With r2SCAN+U, we obtain for Ni2Fe3RhO8 [C2/m, monoclinic] a modulus of rigidity of 70 GPa and a Young's modulus of 188 GPa.
With r2SCAN+rVV10, we obtain for Hf3CoCu3Si2 [P-62m] a modulus of rigidity of 85 GPa and a Young's modulus of 216 GPa.
With r2SCAN+rVV10, we obtain for Rb4Sc3O6 [P-62m] a modulus of rigidity of 14 GPa and a Young's modulus of 36 GPa.
Calculations on CeYN2 [R-3m, rhombohedral] with r2SCAN yield a modulus of rigidity of 100 GPa and a Young's modulus of 243 GPa.
Calculations on ScZr3Si4Te4 [P4mm, tetragonal] with r2SCAN+rVV10 yield a modulus of rigidity of 41 GPa and a Young's modulus of 97 GPa.
Calculations on Sr2LaN2Cl [P-3m1, trigonal] with r2SCAN yield a modulus of rigidity of 41 GPa and a Young's modulus of 104 GPa.
With r2SCAN+rVV10, we obtain for Cd4ZnBe3S8 [P1, triclinic] a modulus of rigidity of 31 GPa and a Young's modulus of 82 GPa.
Calculations on LiMoPd3 [I4mm] with r2SCAN yield a modulus of rigidity of 62 GPa and a Young's modulus of 158 GPa.
With r2SCAN+U, we obtain for V3(PO4)2 [P4332] a modulus of rigidity of 91 GPa and a Young's modulus of 227 GPa.
With r2SCAN, we obtain for AlZrF7 [P2_1/c, monoclinic] a modulus of rigidity of 72 GPa and a Young's modulus of 175 GPa.
Calculations on Mg7MnGa8Al8O32 [C2, monoclinic] with r2SCAN yield a modulus of rigidity of 114 GPa and a Young's modulus of 288 GPa.
With r2SCAN, we obtain for TiSbTe [Immm, orthorhombic] a modulus of rigidity of 53 GPa and a Young's modulus of 130 GPa.
Calculations on omega-phase titanium with r2SCAN yield a modulus of rigidity of 63 GPa and a Young's modulus of 157 GPa. In the lab, Ti (P6/mmm) shows a shear modulus of 60 GPa (polycrystal, resonant ultrasound) and a Young's modulus of 152 GPa (polycrystal, resonant ultrasound).
With r2SCAN, we obtain for Sc2CoRu [Fm-3m, cubic] a modulus of rigidity of 60 GPa and a Young's modulus of 154 GPa.
With r2SCAN, we obtain for MnNi [Pnma] a modulus of rigidity of 71 GPa and a Young's modulus of 183 GPa.
Calculations on TaReO6 [Pc, monoclinic] with r2SCAN yield a modulus of rigidity of 44 GPa and a Young's modulus of 106 GPa.
With r2SCAN, we obtain for Mg3NiNb2O9 [P321, trigonal] a modulus of rigidity of 79 GPa and a Young's modulus of 205 GPa.
With r2SCAN, we obtain for Ni3IrPt6B [Cmcm] a modulus of rigidity of 55 GPa and a Young's modulus of 153 GPa.
Calculations on Pt3AuSb8 [R-3, rhombohedral] with r2SCAN yield a modulus of rigidity of 55 GPa and a Young's modulus of 141 GPa.
With r2SCAN+rVV10, we obtain for IrSiS [P2_1/c, monoclinic] a modulus of rigidity of 119 GPa and a Young's modulus of 294 GPa.
Calculations on Ta2Co3Si2 [R3m] with r2SCAN yield a modulus of rigidity of 98 GPa and a Young's modulus of 257 GPa.
With r2SCAN, we obtain for Ni3Cu6Ag2Au2Al6 [I4/mmm, tetragonal] a modulus of rigidity of 48 GPa and a Young's modulus of 129 GPa.
Calculations on LaDyO2Cl2 [Pmma, orthorhombic] with r2SCAN+rVV10 yield a modulus of rigidity of 34 GPa and a Young's modulus of 91 GPa.
Calculations on Mg3(SO4)2(SeO4) [I4_1/amd, tetragonal] with r2SCAN yield a modulus of rigidity of 43 GPa and a Young's modulus of 113 GPa.